Fe4CoPtNi2 (space group #99) was studied in GGA-PBE, where its lattice parameter a equals 3.015 angstrom, its c-axis lattice parameter equals 10.74 angstrom, its theoretical density equals 10.12 g/cm3 and its ⟨dNN⟩ equals 2.490 angstrom.
Nb2MoN3 (space group P-3m1) was studied in GGA-PBE, where its electronic DOS in a window of about ±0.2 eV centered on the Fermi energy equals 0.550 states/eV per atom.
WTiGe2 (space group #25) was studied in GGA-PBEsol, where its calculated Eg equals 0.00 eV.
Co3PdB2 (space group #42) (-3% strain applied along the [001] axis) was studied in GGA-PBEsol, where its first-shell Co bond distance (max.) equals 2.803 angstrom and its average transverse strain equals 1.197 %.
Within GGA-PBE, Y2O2Se (space group #164) (+2% strain along [0001], no Poisson relaxation) is found to have a CBM effective mass of 0.64 m_0.
Within RPBE, epsilon-Hf3N2 (-2% strain applied along the [0001] axis) is found to have an electronic DOS in a window of about ±0.2 eV centered on the Fermi energy of 0.281 states/eV per atom, an E_strain of 5.581 meV atom⁻¹ and a uniaxial stress (tension positive) of -6.476 GPa.
Within revPBE, rock-salt NbN (remark: doubtful: the cell's symmetry or starting geometry may have kept it from a lower structure) is found to have an average volume per atom of 10.9 Å³ per atom. In experiments on it, the volume is 10.57 Å³/atom (diffraction).
Within GGA-PBE, ordered PbHf0.5Ti0.5O3 (space group #25) (-3% (001) biaxial strain) is found to have a first-shell O bond distance (max.) of 2.075 angstrom and a strain perpendicular to the (001) plane of 9.521 %.